Calculated properties

intermetallic CeNi (space group Cmcm, No. 63) / WC / computed energy gap 0.00 eV [experiment: band gap = 0 eV (a metal, no gap)]
intermetallic MnGa4 (space group Im-3m, No. 229), +1% (110) biaxial strain / SevenNet-0 (machine-learned potential) (remark: not the ground state) / volume 17.8 Å3/atom